Computed values

| Compound | Symmetry | System | Functional | Remark | Ionisation energy [eV] | experiment |
|---|---|---|---|---|---|---|
| chalcopyrite CuInSe2 | I-42d | (110) surface, 4.1 Å film | LDA | - | 5.5 | CuInSe2 (I-42d): ionisation energy 5.65 eV (single crystal, (011) face, photoelectron spectroscopy) |
| In3Ga2AlP6 | C2, #5 | (100)-oriented surface, 6.0 Å thick film | r²SCAN | - | 5.7 | - |
| SrH4O3 | Pmc21, #26 | 2D slab, 1 monolayer | revPBE+D3(BJ) | - | 5.6 | - |
| ZrTiO4 | Pmma | (100) surface, 9.7 Å film | r²SCAN | - | 6.7 | - |
| α-cristobalite-like CO2 | P41212 | (100) surface, 8.2 Å film | LDA | - | 9.7 | - |
| WMoSe4 | Cm, #8 | 2D slab, 1 monolayer | vdW-DF-C09 | - | 5.4 | - |
| Zr2N2S | P63/mmc, #194 | (11-20)-oriented surface, 7.1 Å thick film | HSE06@PBE | - | 6.2 | - |
| Sb2SeTe2 | - | neutral Sb vacancy in a sheet, 35-atom cell | HSEsol | doubtful | 5.4 | - |